Simulation summary

NiO (P4/nmm) / vdW-DF2 / volume: 12.1 Å³ per atom [experimental value: NiO (Fm-3m): volume 9.11 Å³/atom (diffraction)]
cubic Ba₂BiTaO₆ (Fm3̄m) / LDA / volume: 15.3 Å³ per atom
orthorhombic Mg₂CdPb (Pmm2), ε_biax = -2% in the (100) plane / GGA-PBE / volume: 23.7 Å³ per atom
4H-Si (P63/mmc) / SevenNet-0 (machine-learned potential) / volume: 20.4 Å³ per atom [experimental value: Si (Fd-3m): volume 20.02 Å³/atom (298 K, diffraction)]
face-centered cubic titanium / LDA / volume: 16.1 Å³ per atom [experimental value: Ti (P63/mmc): volume 17.66 Å³/atom (diffraction)]
Ba2SnPbO6 (P4/mmm) / MACE-MPA-0 (machine-learned potential) / volume: 15.6 Å³ per atom
hexagonal HfAl (P6̄m2) / GGA-PBEsol / volume: 19.0 Å³ per atom
tetragonal Ta₅Ge₃ (I4/mcm), ε_biax = -1% in the (001) plane / GGA-PBE / volume: 16.6 Å³ per atom